First-principles data

compound	symmetry	system	theory	remark	result	experimental value
tungsten molybdenum sulfide WMo2S6	-	neutral missing tungsten atom (v_{W}) in a sheet, 36-site supercell	DFT-PBEsol	-	electron affinity (EA) 5.50 eV	-
SnSi2	I-4m2	In substituting for Sn, 1 in 10	DFT-r2SCAN	-	lattice parameter along the a axis 4.098 angstrom; c-axis length 17.58 angstrom; mean dopant–neighbour distance over the 4 closest atoms 2.563 angstrom; relative change in volume per atom -0.031 %	-
Pb3SeTe2	P-3m1, No. 164	(10-10) slab, 3.9 Å slab	DFT-PBEsol	-	electron affinity (EA) 4.04 eV	-
titanium iridium oxide TiIrO4	Cmmm, No. 65	-	DFT (LDA)	without LO-TO splitting	highest optical phonon frequency at Γ 792 cm⁻¹	-
orthorhombic germanium(II) sulfide	-	2D form, 4L	HSE06@PBE	-	calculated energy band gap 2.10 eV	GeS (Pnma): band gap 1.6 eV (nanostructure, 60 layers, absorption edge)
ordered Sc0.5In0.25Al0.25N	P2/m, No. 10	strontium at the scandium position (Sr_{Sc}) (site 1 of 2), -0.5% biaxial strain in the (001) plane (indexed on the ordered cell), 1 in 8	DFT-r2SCAN	doubtful: the moment doesn't fit the electron count, so bands are partly filled on this k-mesh	net spin magnetisation per cell 0.850 Bohr magnetons; maximum atom-resolved spin moment 0.110 Bohr magnetons	-
Ga2AlSb3	Imm2	(100) surface, 6.6 Å film	HSE06@PBE	-	valence band maximum below the vacuum level 4.98 eV	-
ordered In0.4Al0.6P	Imm2, No. 44	(100) slab, 6.0 Å slab	HSE06@PBE	-	electron affinity (EA) 4.75 eV	-
Al2Ti4CN	P-3m1, No. 164	(10-10) slab, 10.4 Å slab	DFT-PBEsol	-	surface energy 2.82 J m⁻²	-
FeNi2 intermetallic	I4/mmm, No. 139	(001) slab, 21.2 Å slab	DFT-PBE	-	mean distance to the closest neighbouring atom 2.489 angstrom; film thickness (nucleus to nucleus) 19.30 angstrom; minimum distance between any two atoms 2.456 angstrom	-
InGaSe2	R3m	sheet, 3 layers	DFT-PBEsol	-	calculated minimum direct band gap 0.749 eV	-
Cd2HgS2Se	P3m1, No. 156	(11-20) slab, 8.4 Å slab	DFT-PBEsol	-	electron affinity (EA) 4.55 eV	-
Ti7CN6	R-3m	-	MACE-MPA-0 (machine-learned potential)	-	c44 199.3 GPa; Poisson's ratio from the Hill-averaged bulk and shear moduli 0.221	-
ordered IrSi0.25Ge0.75	R3, No. 146	-	DFT-r2SCAN	-	lattice parameter along the a axis 6.891 angstrom; c-axis length 8.297 angstrom	-
GeSi5N8	Pm	neutral Si vacancy (site 3 of 5), 28-atom cell	DFT-PBE	doubtful: the moment doesn't fit the electron count, so bands are partly filled on this k-mesh	net spin magnetisation per cell 0.657 Bohr magnetons; maximum atom-resolved spin moment 0.432 Bohr magnetons	-
Mg2SiO4	P-3m1	N substituting for O (site 1 of 2), 1 in 24	DFT-r2SCAN	-	substitution energy 6.13 eV	-